DFT results

[Tersoff (force field)] ordered Si₀.₆₂₅Ge₀.₃₇₅ (space group P4̄3m, #215), P = 1 GPa: volume = 20.7 Å³/atom
[PET-OMAD-S+D3(BJ) (machine-learned potential)] barium lead zirconium oxide (BaPbZr₂O₆) (space group Amm2, #38): volume = 14.3 Å³/atom
[MACE-MPA-0 (machine-learned potential)] Co₂Au₂In₃Al₃ intermetallic (space group Pm, #6), +1.2% equibiaxial strain in (001): volume = 18.1 Å³/atom
[LDA] ordered Sn₀.₅Si₀.₅O₂ (space group Cmmm, #65), -0.5% equibiaxial strain in (001): volume = 9.5 Å³/atom
[PBE+D3(BJ)] Lu₂PCl₂Br (space group P2/m, #10): volume = 30.2 Å³/atom
[LDA] wurtzite CdS, -1% equibiaxial strain in (101̄0): volume = 23.5 Å³/atom; vs expt.: unstrained CdS (P63mc): volume = 25.12 Å³/atom (diffraction)
[PET-OMat-S (machine-learned potential)] InGaPSb (space group R3m): volume = 28.4 Å³/atom
[rigid-ion Morse (force field)] Ba₂SrZr₂SnO₉ (space group P3m1, #156), +1% equibiaxial strain in (0001): volume = 14.5 Å³/atom
[rigid-ion Morse (force field)] spinel Mg₂GeO₄, +2% equibiaxial strain in (110): volume = 10.6 Å³/atom; vs expt.: unstrained Mg2GeO4 (Fd-3m): volume = 10.01 Å³/atom (diffraction)
[GFN1-xTB (tight binding)] NbMoS2Se2 (space group P-6m2), +1.5% biaxial strain in the (0001) plane: volume = 18.1 Å³/atom
[PET-MAD-S 1.6 (machine-learned potential)] In₂AuBi intermetallic (space group F4̄3m, #216): volume = 25.2 Å³/atom
[PBE+U] cadmium iron chromium oxide (CdFeCr₂O₆) (space group Pmc2₁, #26): volume = 10.6 Å³/atom